{"formula": "1T-tin diselenide", "sg": "P-3m1", "experiment": "volume 25.73 Å³/atom (diffraction)", "xc": "PET-OMAD-S (machine-learned potential)", "volume [A^3/atom]": 26.0}
{"formula": "Mo8 Nb1", "sg": "I4/mmm", "case": "+0.5% isotropic strain within the (001) plane", "xc": "GGA-PBEsol", "volume [A^3/atom]": 15.6}
{"formula": "Au2 Hf1", "sg": "I4/mmm", "xc": "PET-OMat-S (machine-learned potential)", "volume [A^3/atom]": 18.7}
{"formula": "Cd5 Hg1 Se3 Te3", "sg": "P3m1", "xc": "SevenNet-l3i5 (machine-learned potential)", "volume [A^3/atom]": 33.3}